| formula | symmetry | expt. | method | result |
|---|---|---|---|---|
| PdCuZn | P21/m | - | r²SCAN | Pd 4d orbital occupancy per atom 9.6; mean energy of the filled palladium 4d states measured from the Fermi level -3.15 eV; Cu 3d orbital occupancy per atom 9.8; mean energy of the filled copper 3d states measured from the Fermi level -2.80 eV; Zn 3d orbital occupancy per atom 10; mean energy of the filled zinc 3d states measured from the Fermi level -7.49 eV |
| AgTi2HfN | No. 123 | - | r²SCAN | partial DOS of Hf 5d states at E_F per eV and Hf atom 0.38; partial DOS of Ti 3d states at E_F per eV and Ti atom 0.78; partial DOS of Ag 4d states at E_F per eV and Ag atom 0.054; partial DOS of N 2p states at E_F per eV and N atom 0.029 |
| C14H14Br4O5 | P-1 | - | r2SCAN+rVV10 | Br 4p orbital occupancy per atom 5.0; DOS-weighted average of E − E_VBM over occupied Br 4p states -2.78 eV |
| Co6Si2B | P-62m | - | r²SCAN | logarithmic volume derivative of the magnetic moment 1.10; bulk modulus 226 GPa |
| Cr2CaP2 | No. 139 | - | r²SCAN | real part of the dielectric function at 633 nm 4.6; imaginary relative permittivity (2nk) at 633 nm 12 |
| TiICl3 | No. 11 | - | r2SCAN + SOC | valence-band spin splitting Δ_v 0.00 meV; linear-in-k valence-band spin-splitting parameter 0.00 eV Å; energy separation of the spin-split conduction bands 0.00 meV; k-linear conduction-band spin-splitting coefficient 0.00 eV Å |
| Au6Ag2Sb | No. 65 | - | r²SCAN | imaginary part of the interband dielectric function at 3 eV 7.1; imaginary part of the interband dielectric function at 5 eV 5.1 |
| cebaite Ba3Ce2C5O15F2 | - | volume 13.35 Å³/atom (diffraction) | r2SCAN+U | volume 13.3 Å3/atom |